Simulation summary

Experimentally, CdCs2Ge3S8 (P212121) has a volume of 28.32 Å³/atom (293 K, diffraction). With HSE06, we obtain for CdCs2Ge3S8 (No. 19) a mean atomic volume of 31.5 Å^3/atom.
In experiments on Ru (P63/mmc), the volume is 13.57 Å³/atom (diffraction). With r2SCAN+D3, we obtain for hexagonal close-packed ruthenium a mean atomic volume of 13.3 Å^3/atom.
As measured, BaGa4Se7 (Pc) has a volume of 26.01 Å³/atom (93 K, diffraction). With PBEsol, we obtain for BaGa4Se7 (Pc) a mean atomic volume of 25.9 Å^3/atom.
With revPBE+D3, we obtain for Zr2InC MAX phase (P63/mmc) a mean atomic volume of 17.7 Å^3/atom.
In experiments on Si2ON2 (Cmc21), the volume is 11.82 Å³/atom (diffraction). With r2SCAN+D4, we obtain for Si2ON2 (disilicon dinitride oxide) (No. 36) a mean atomic volume of 11.8 Å^3/atom.
Experiment gives CuI (F-43m) a volume of 29.08 Å³/atom (diffraction). Calculations on γ-copper(I) iodide with r2SCAN yield a mean atomic volume of 27.3 Å^3/atom.
Measurements on La2O2S (P-3m1) find a volume of 19.70 Å³/atom (diffraction). Calculations on hexagonal lanthanum oxysulfide (No. 164) with SCAN yield a mean atomic volume of 19.7 Å^3/atom.
Measurements on Pt3Tm (Pm-3m) find a volume of 16.48 Å³/atom (diffraction). With PET-OMat (a learned potential that was trained on PBE), at its own relaxed structure and not DFT's, we obtain for L12 Pt3Tm a mean atomic volume of 17.1 Å^3/atom.
Experimentally, Sn3ZnCs2Se8 (P212121) has a volume of 32.44 Å³/atom (293 K, diffraction). Calculations on Sn3ZnCs2Se8 (No. 19) with rVV10 yield a mean atomic volume of 33.2 Å^3/atom.
Experimentally, V3Si (Pm-3n) has a volume of 13.03 Å³/atom (diffraction). With PET-OMat (a learned potential that was trained on PBE), at its own relaxed structure and not DFT's, we obtain for A15 trivanadium silicide a mean atomic volume of 13.0 Å^3/atom.
Experimentally, SnCaSiO5 (C2/c) has a volume of 12.13 Å³/atom (300 K, diffraction). With vdW-DF-cx, we obtain for SnCaSiO5 (No. 15) a mean atomic volume of 12.3 Å^3/atom.
With BEEF-vdW, we obtain for chalcopyrite lithium indium telluride a mean atomic volume of 34.9 Å^3/atom.
With r2SCAN, we obtain for Heusler GaHfPd2 a mean atomic volume of 16.2 Å^3/atom.
As measured, Ba4Ga4SnSe12 (P-421c) has a volume of 28.69 Å³/atom (153 K, diffraction). Calculations on Ba4Ga4SnSe12 (P-421c) with MS2 yield a mean atomic volume of 29.4 Å^3/atom.
Measurements on TlI (Pm-3m) find a volume of 36.99 Å³/atom (diffraction). With HSE06, we obtain for cubic thallium iodide a mean atomic volume of 38.7 Å^3/atom.
In experiments on AuTi3 (Pm-3n), the volume is 16.54 Å³/atom (diffraction). With MS2, we obtain for beta-AuTi3 a mean atomic volume of 16.3 Å^3/atom.
Measurements on MgS (Fm-3m) find a volume of 17.61 Å³/atom (diffraction). Calculations on MgS (F-43m) with AM05 yield a mean atomic volume of 22.8 Å^3/atom.
With vdW-DF-cx, we obtain for HgCr2Se4 (mercury chromium selenide) (No. 227) a mean atomic volume of 22.2 Å^3/atom.
Experiment gives YB2 (P6/mmm) a volume of 12.12 Å³/atom (diffraction). Calculations on AlB2-type yttrium diboride with LAK yield a mean atomic volume of 12.3 Å^3/atom.
With optB86b-vdW, we obtain for Ru3Ba4O10 (No. 64) a mean atomic volume of 14.6 Å^3/atom.
As measured, GdVO4 (I41/amd) has a volume of 13.63 Å³/atom (diffraction). Calculations on zircon-type gadolinium vanadate with optB86b-vdW yield a mean atomic volume of 13.8 Å^3/atom.
When Pb4V2O4(Se2O5)(SeO3)4 (Fdd2) is measured, the volume is 15.07 Å³/atom (296 K, diffraction). With r2SCAN, we obtain for Pb4V2O4(Se2O5)(SeO3)4 (Fdd2) a mean atomic volume of 15.3 Å^3/atom.
Experimentally, SrNa2GeS4 (R3c) has a volume of 23.15 Å³/atom (296 K, diffraction). With optB86b-vdW, we obtain for SrNa2GeS4 (No. 161) a mean atomic volume of 23.1 Å^3/atom.
When Sr2MgSi2O7 (P-421m) is measured, the volume is 13.81 Å³/atom (293 K, diffraction). With B3LYP, we obtain for melilite-type strontium magnesium disilicate a mean atomic volume of 14.2 Å^3/atom.
Measurements on Cs2NaFeCl6 (Fm-3m) find a volume of 27.64 Å³/atom (300 K, diffraction). With optB88-vdW, we obtain for double perovskite cesium sodium iron chloride a mean atomic volume of 27.4 Å^3/atom.
Measurements on NbCuCs2Se4 (Fddd) find a volume of 33.39 Å³/atom (293 K, diffraction). With r2SCAN-L, we obtain for NbCuCs2Se4 (No. 70) a mean atomic volume of 34.7 Å^3/atom.
Experiment gives Zr3N4 (I-43d) a volume of 10.94 Å³/atom (diffraction). With HSEsol, we obtain for Th3P4-type zirconium(IV) nitride a mean atomic volume of 10.7 Å^3/atom.
Calculations on Cr2GaC (chromium gallium carbide) (No. 194) with B3LYP yield a mean atomic volume of 12.5 Å^3/atom.
Experimentally, Mn4Be3Si3O12S (P-43n) has a volume of 12.14 Å³/atom (diffraction). With r2SCAN+D4, we obtain for helvine (Mn4Be3Si3O12S) a mean atomic volume of 12.1 Å^3/atom.
Calculations on Cd2EuP2 (No. 164) with optB88-vdW yield a mean atomic volume of 23.2 Å^3/atom.
Experiment gives AgPdI3O9 (P-1) a volume of 15.61 Å³/atom (173 K, diffraction). Calculations on AgPdI3O9 (No. 2) with r2SCANh yield a mean atomic volume of 15.7 Å^3/atom.
With optB88-vdW, we obtain for AuHf (No. 129) a mean atomic volume of 19.5 Å^3/atom.